{"formula": "Ti2Mn2CoRhSi2", "sg": "P-4m2", "xc": "DFT (r2SCAN)", "elastic stiffness C11 [GPa]": 426, "elastic stiffness C12 [GPa]": 151, "elastic stiffness C13 [GPa]": 138, "elastic stiffness C33 [GPa]": 443, "elastic stiffness C44 [GPa]": 138, "elastic stiffness C66 [GPa]": 153}
{"formula": "CdP2 (cadmium diphosphide)", "sg": "P21/c", "xc": "DFT (r2SCAN)", "ratio of bulk modulus to shear modulus": 2.11, "longitudinal sound velocity vL [km s⁻¹]": 4.87, "shear sound velocity [km s⁻¹]": 2.62, "average speed of sound [km s⁻¹]": 2.93, "θD [K]": 304, "amorphous limit of the lattice thermal conductivity [W m-1 K-1]": 0.69}
{"formula": "Pa5Zr", "sg": "C2/m", "xc": "DFT (r2SCAN)", "mean Pa Bader volume [Å^3]": 25.2, "mean Zr Bader volume [Å^3]": 19.2}
{"formula": "CuIn5S8 thiospinel", "xc": "hybrid DFT (HSE06)", "computed band gap [eV]": 1.09, "measured": "CuIn5S8 (alloy, Fd-3m): band gap 1.28 eV (300 K, photoresponse edge of a surface barrier)"}
{"formula": "CsCu2ICl2", "sg": "P21/m", "xc": "r2SCAN+rVV10", "hole eff. mass (3° from c) [m_0]": 2.6, "b-axis hole effective mass [m_0]": 3.7, "valence-band hole effective mass at an angle of 3° to the reciprocal axis a* [m_0]": 27}
{"formula": "CaLaRh4In2", "sg": "P-6m2", "xc": "DFT (r2SCAN)", "Rh–In nearest-neighbor distance [Å]": 2.67, "La–Rh nearest-neighbor distance [Å]": 2.85, "Ca–Rh nearest-neighbor distance [Å]": 3.03}
{"formula": "Sn3As2Te6", "sg": "R-3m", "xc": "r2SCAN+rVV10", "G [GPa]": 26.9, "E-modulus [GPa]": 66.4, "Poisson's ratio (μ)": 0.23, "volumetric mass density [g/cm3]": 6.44, "bulk modulus B [GPa]": 39.6, "universal anisotropy index A^U": 2.2}
{"formula": "C17H14ClN3O4", "sg": "C2/c", "xc": "r2SCAN+rVV10", "effective mass of electrons at an angle of 6° to the crystallographic c axis [m_0]": 3.4, "electron effective mass at 6° from the normal to the bc plane [m_0]": 5.4}
{"formula": "palmierite (lead potassium sulfate)", "xc": "DFT (r2SCAN)", "ratio of bulk modulus to shear modulus": 2.11, "longitudinal sound velocity vL [km s⁻¹]": 4.23, "shear sound velocity [km s⁻¹]": 2.28, "average speed of sound [km s⁻¹]": 2.54, "θD [K]": 314, "amorphous limit of the lattice thermal conductivity [W m-1 K-1]": 0.84}
{"formula": "ScPtIn2", "sg": "Cmcm", "xc": "DFT (r2SCAN)", "imaginary part of the interband dielectric function at 0.5 eV": 36, "imaginary part of the interband dielectric function at 0.75 eV": 23, "imaginary part of the interband dielectric function at 1 eV": 34, "imaginary part of the interband dielectric function at 1.25 eV": 36, "imaginary part of the interband dielectric function at 1.5 eV": 27, "imaginary part of the interband dielectric function at 2 eV": 19}
{"formula": "Mg2Pt8Sb", "sg": "P4/mmm", "xc": "DFT (r2SCAN)", "imaginary part of the interband dielectric function at 0.5 eV": 66, "imaginary part of the interband dielectric function at 0.75 eV": 32, "imaginary part of the interband dielectric function at 1 eV": 33, "imaginary part of the interband dielectric function at 1.25 eV": 53, "imaginary part of the interband dielectric function at 1.5 eV": 55, "imaginary part of the interband dielectric function at 2 eV": 29}
{"formula": "Na2GdTbO4", "sg": "I-4m2", "xc": "r2SCAN shifted to the HSE06 gap", "remark": "4f levels left out", "direct optical absorption onset E_onset at 1 μm⁻¹ [eV]": 5.60, "computed onset–gap separation (E_onset − E_gap) [eV]": 0.08, "direct optical absorption onset E_onset at 10 μm⁻¹ [eV]": 6.18, "α at 589 nm (direct transitions only) [per μm]": 0.00, "ideal solar conversion efficiency of a 0.5 micron thick PV cell without phonon-assisted absorption [%]": 0.0}
{"formula": "Co3CrO8", "sg": "Cc", "xc": "r2SCAN+U", "G [GPa]": 77.0, "E-modulus [GPa]": 199, "Poisson's ratio (μ)": 0.29, "volumetric mass density [g/cm3]": 5.13, "bulk modulus B [GPa]": 159, "universal anisotropy index A^U": 0.16}
{"formula": "K3Ac2NpS6", "sg": "C2/m", "xc": "r2SCAN+rVV10", "3p-projected electron count per K site in the occupied bands": 6.0, "K 3p-band center vs. VBM (occupied states) [eV]": -14.01, "6d-projected electron count per Ac site in the occupied bands": 1.8, "5f-projected electron count per Ac site in the occupied bands": 0.5, "Ac 5f-band center vs. VBM (occupied states) [eV]": -3.02, "6d-projected electron count per Np site in the occupied bands": 1.8}
{"formula": "NaEuW2O8", "sg": "I-4", "xc": "r2SCAN shifted to the HSE06 gap", "no(589 nm)": 2.02, "c-axis refractive index at 589 nm": 1.97}
{"formula": "Eu2TeF2", "sg": "I4/mmm", "xc": "DFT (r2SCAN)", "average Eu Bader charge [e]": 1.55, "average Te Bader charge [e]": -1.40, "average F Bader charge [e]": -0.85}
{"formula": "La2Pd4SnSi3", "sg": "P-4m2", "xc": "DFT (r2SCAN)", "remark": "metallic, and in good metals electrons carry most of the heat", "ratio of bulk modulus to shear modulus": 2.81, "longitudinal sound velocity vL [km s⁻¹]": 4.79, "shear sound velocity [km s⁻¹]": 2.35, "average speed of sound [km s⁻¹]": 2.64, "θD [K]": 292, "amorphous limit of the lattice thermal conductivity [W m-1 K-1]": 0.73}
{"formula": "HfPt5Sb", "sg": "P4/mmm", "xc": "DFT (r2SCAN)", "reflectivity at 450 nm [%]": 67, "reflectivity at 550 nm [%]": 61, "reflectivity at 633 nm [%]": 53, "reflectivity at 650 nm [%]": 53}
{"formula": "V6RuIr", "sg": "Amm2", "xc": "DFT (r2SCAN)", "elastic stiffness C44 [GPa]": 89.2, "elastic stiffness C55 [GPa]": 148, "elastic stiffness C66 [GPa]": 80.3}
{"formula": "CuSi", "sg": "Pnma", "xc": "DFT (r2SCAN)", "mean Cu Bader volume [Å^3]": 12.3, "mean Si Bader volume [Å^3]": 14.8}
{"formula": "VCrB3", "sg": "Cmcm", "xc": "DFT (r2SCAN)", "remark": "metallic, and in good metals electrons carry most of the heat", "ratio of bulk modulus to shear modulus": 1.08, "longitudinal sound velocity vL [km s⁻¹]": 10.2, "shear sound velocity [km s⁻¹]": 6.56, "average speed of sound [km s⁻¹]": 7.20, "θD [K]": 1071, "amorphous limit of the lattice thermal conductivity [W m-1 K-1]": 3.2}
{"formula": "NiAsP", "sg": "Pmn21", "xc": "DFT (r2SCAN)", "imaginary part of the interband dielectric function at 3 eV": 26, "imaginary part of the interband dielectric function at 5 eV": 8.8}
{"formula": "Mn(SeO3)2 (manganese(IV) selenite)", "sg": "P21/c", "xc": "r2SCAN+U", "bulk modulus B0 [GPa]": 41}
{"formula": "V5CrRu2", "sg": "I4/mmm", "xc": "DFT (r2SCAN)", "mean V Bader volume [Å^3]": 10.9, "mean Cr Bader volume [Å^3]": 13.7, "mean Ru Bader volume [Å^3]": 18.0}